CaSn₂ZnO₄ (P4mm, no. 99) was studied in rev-vdW-DF2, where its calculated minimum vertical band gap equals 1.796 eV.

La₄Y₂O₉ (C2/m, no. 12) (-0.75% biaxial strain in the (100) plane) was studied in MACE-MPA-0+D3(BJ) (machine-learned potential), where its V/N equals 15.2 A^3/atom.

AlN (+0.8% biaxial strain in the (10-10) plane) was studied in PBEsol, where its strain energy equals 1.585 meV per atom and its mean in-plane normal stress in the tension-positive convention equals 3.134 GPa.

Within GLLB-SC, Ag₂PbO₂ (C2/c, no. 15) (-1.5% biaxial strain in the (001) plane) (remark: doubtful) is found to have a hole effective mass mh* harmonically averaged over directions of 1.207 m_e.

Sb2GaP2As (Cm) was studied in AM05, where its V/N equals 28.1 A^3/atom.

Within r2SCAN, RuWO₅ (Amm2, no. 38) (+1.5% biaxial strain in the (100) plane, other dimensions held) (remark: doubtful: it includes the strain energy of another functional's geometry) is found to have a strain energy of 5.413 meV per atom.

AgVS₃ (R3c, no. 161) was studied in PBEsol (remark: without LO-TO splitting), where its highest optical phonon frequency at Γ equals 419 cm^-1.

Within PBE, ZrRuN₂ (P4/mmm, no. 123) (on the lattice of ZrCrN2) is found to have a magnetic moment of 0.13 μ_B/atom.

FeMnSbO₆ (P4₂nm, no. 102) was studied in PBE+U, where its V/N equals 10.9 A^3/atom.

ordered Ge₀.₁Si₀.₉ (R3m, no. 160) was studied in PBEsol, where its V/N equals 20.3 A^3/atom.

Within PBEsol, Mn₂FePtNi₄ (Pmm2, no. 25) is found to have a V/N of 11.5 A^3/atom.

Within r2SCAN+D4, MgZn₂O₃ (Cm, no. 8) (Cm order with 44% unlike pairs) is found to have a calculated E_gap of 1.95 eV. Experiment gives MgZn2O3 (alloy, P63mc) a band gap of 3.99 eV (film, optical transmission).

Pb₂Zn₅S₆Se (R3m, no. 160) was studied in PBE, where its hole effective mass mh* harmonically averaged over directions equals 0.545 m_e.

Within r2SCAN, B27 FeB is found to have a magnetic moment of 0.98 μ_B/atom. Experimentally, it has a saturation moment per atom of 0.56 μB (extrapolated to 0 K).

Within PBE, ordered Zr₀.₂Ti₀.₈N (I4/m, no. 87) is found to have a density of states within about 0.2 eV of the Fermi energy of 0.427 states/eV per atom.

Within revPBE, hexagonal YAlO₃ (P6₃/mmc, no. 194) is found to have a V/N of 12.2 A^3/atom. When it is measured, the volume is 12.34 Å³/atom (diffraction).

ordered NaTa₀.₅Nb₀.₅O₃ (P4/mmm, no. 123) (-3% uniaxial strain along [100]) was studied in PBEsol, where its V/N equals 12.0 A^3/atom.

Within PET-OMAD-S (machine-learned potential), Cu3Zn2Al5 (Cm) (-1.2% uniaxial strain along [001]) is found to have a V/N of 14.4 A^3/atom.

Within HSE06@PBE, Mg₃P₂ (Pn3̄m, no. 224) (-0.75% biaxial strain in the (111) plane) is found to have a calculated minimum vertical band gap of 1.871 eV. Experimentally, unstrained Mg3P2 (Ia-3) has a band gap of 1.6 eV (approximate value).

ordered W₀.₇₅Mo₀.₂₅O₃ (Amm2, no. 38) (-1% uniaxial strain along [100]) was studied in PBEsol (remark: doubtful), where its CBM effective mass equals 0.23 m_e.

TiOsAs (P31m, no. 157) was studied in MACE-MPA-0 (machine-learned potential), where its V/N equals 15.3 A^3/atom.

Within PBEsol, Fe₆CoPt (P4/mmm, no. 123) (+3% biaxial strain in the (001) plane) (remark: doubtful) is found to have a strain energy of 12.96 meV per atom.

RuIrCuAg (P4mm, no. 99) was studied in SevenNet-l3i5 (machine-learned potential), where its B0 equals 193 GPa.

Within EAM (force field), TiCu2Al (P4/mmm) is found to have a c44 of 63.57 GPa, a νH of 0.339, an aggregate compressional wave velocity VP of 4.584 km/s, an isotropic aggregate VS of 2.265 km/s and a ΘD (elastic) of 309.9 K.

Within SevenNet-l3i5 (machine-learned potential), ordered Mg₀.₆Zn₀.₄O (R3̄m, no. 166) (remark: without LO-TO splitting) is found to have a highest optical phonon frequency at Γ of 603 cm^-1.

Within r2SCAN, a free-standing 2D crystal of GeSe is found to have a calculated E_gap of 2.60 eV.

La₂Co₃ (Cmce, no. 64) (-1% biaxial strain in the (001) plane) was studied in PBE, where its V/N equals 19.1 A^3/atom. Experimentally, unstrained La2Co3 (Cmce) has a volume of 19.59 Å³/atom (diffraction).

Within r2SCAN, CsNbO₃ (P4mm, no. 99) (remark: doubtful) is found to have a hole effective mass mh* harmonically averaged over directions of 1.614 m_e.

ordered InTe₀.₅S₀.₅ (Ima2, no. 46) (at 2 GPa) was studied in PET-OMat-S (machine-learned potential), where its V/N equals 28.1 A^3/atom.

Within GFN1-xTB (tight binding), AlB₅N₆ (Cm, no. 8) (-3.6% biaxial strain in the (100) plane) is found to have a strain energy of 41.28 meV per atom and a mean in-plane normal stress in the tension-positive convention of -28.70 GPa.

rutile WO₂ (P4₂/mnm, no. 136) (-3% biaxial strain in the (001) plane) was studied in LDA, where its strain component in the direction normal to (001) equals 2.574 %.

Within Stillinger-Weber (force field), Cd2HgS3 (Imm2) (-1.5% biaxial strain in the (001) plane) is found to have a V/N of 24.5 A^3/atom.